Simulation summary

SCAN+rVV10 predicts that cubic La₃YO [Pm3̄m] (at p = 1 GPa) has a volume of 27.0 Å³/atom. SCAN predicts that Mg4LaAg [P4/mmm] has a volume of 23.2 Å³/atom. r2SCAN predicts that orthorhombic Pd₃Ag [Cmmm] has a volume of 15.4 Å³/atom. r2SCAN gives In3GaAs3Sb [Pm] a volume of 28.7 Å³/atom. HSE06+D3 predicts that monoclinic SiSSe [C2/m] has a volume of 28.1 Å³/atom. HISS+SOC predicts that rhombohedral Hf₃Si₃N₈ [R3̄m] has a volume of 10.5 Å³/atom. LDA gives marcasite-type RuAs₂ (+3% [001] uniaxial strain) a volume of 16.6 Å³/atom. In the lab, unstrained RuAs2 (Pnnm) shows a volume of 16.61 Å³/atom (diffraction). PBEsol gives Pb3Sn2SeTe4 [I4mm] (-1.2% uniaxial strain along [100]) a volume of 31.4 Å³/atom. r2SCAN gives tetragonal In₄AsPBi₂ [I4̄] (biaxial ε∥ = +0.75%, (001) plane) a volume of 32.5 Å³/atom. HSE06 predicts that monoclinic Cd₈S₆TeSe [Pm] has a volume of 27.0 Å³/atom. PET-MAD-S 1.6 (machine-learned potential) predicts that rock salt NbC has a volume of 11.4 Å³/atom. As measured, it has a volume of 11.16 Å³/atom (diffraction). PET-MAD-S 1.6 (machine-learned potential) gives monoclinic Ag₄SiGeS₆ [Cm] a volume of 21.7 Å³/atom. PET-OMat-S+D3(BJ) (machine-learned potential) gives Mg2NF [I41/amd] a volume of 10.9 Å³/atom. When it is measured, the volume is 11.00 Å³/atom (diffraction). PBEsol gives monoclinic ScIn₂AlN₄ [P2/m] a volume of 11.2 Å³/atom. r2SCAN gives orthorhombic OsNi₅ [Cmmm] a volume of 11.0 Å³/atom. MACE-MPA-0 (machine-learned potential) predicts that tetragonal MgIn₂ZrN₄ [I4̄2m] has a volume of 15.3 Å³/atom. LDA predicts that tetragonal SrPtGe₃ [I4mm] (at p = 5 GPa) has a volume of 18.8 Å³/atom. r2SCAN gives antiperovskite Rb₃OBr a volume of 33.1 Å³/atom. r2SCAN+rVV10 predicts that tetragonal HfSiO₄ [I4₁/amd] (+1% [001] uniaxial strain) has a volume of 10.8 Å³/atom. Experiment gives unstrained HfSiO4 (I41/amd) a volume of 10.73 Å³/atom (diffraction). SevenNet-l3i5 (machine-learned potential) predicts that cubic NiCuGaAl [F4̄3m] has a volume of 12.7 Å³/atom. PBEsol predicts that rhombohedral SrCrF₆ [R3̄m] has a volume of 12.4 Å³/atom. As measured, it has a volume of 12.52 Å³/atom (diffraction). HSE06 gives C38-type MnAlGe (at p = 20 GPa) a volume of 13.3 Å³/atom. When MnAlGe (P4/nmm) at ambient pressure is measured, the volume is 15.15 Å³/atom (diffraction). HSE06 gives monoclinic Ag₂Al₂TeSe₃ [C2] a volume of 26.2 Å³/atom. MACE-MPA-0 (machine-learned potential) predicts that cubic ordered PdGe₀.₅Si₀.₅ [Fm3̄m] has a volume of 15.1 Å³/atom.